Calculated properties

Crystal  Symmetry  Functional  net spin moment [μB/atom]  measured
LaCo2As2  P4/nmm  GGA-PBE  0.15  LaCo2As2 (I4/mmm): saturation moment per atom = 0.2 μB (single crystal, 2 K, magnetization against field)